DFT results

GGA-PBEsol gives CuAuSn (I4/mmm) a volume of 17.7 Å³ per atom.

When CaF2 (Fm-3m) is measured, the volume is 13.50 Å³/atom (100 K, diffraction). HSE06 predicts that fluorite CaF₂ has a volume of 13.6 Å³ per atom.

r²SCAN gives SrPbH2O2ClBr (P3m1) (1 + 1 superlattice) a volume of 19.5 Å³ per atom.

r²SCAN predicts that Sr3CaCu2Sb2 (P-4m2) has a volume of 29.0 Å³ per atom.

r²SCAN gives Ba2MoWO8 (P2/c) (2 + 2 superlattice) a volume of 16.8 Å³ per atom.

BLYP gives BiInSe₂ (R3̄m, no. 166) a volume of 32.9 Å³ per atom.

Experimentally, GaCoFe2 (Fm-3m) has a volume of 11.99 Å³/atom (diffraction). PET-OMat-S (machine-learned potential) gives inverse Heusler GaCoFe₂ a volume of 11.6 Å³ per atom.

GGA-PBEsol predicts that Au₂NiFe (P4mm, no. 99) has a volume of 14.0 Å³ per atom.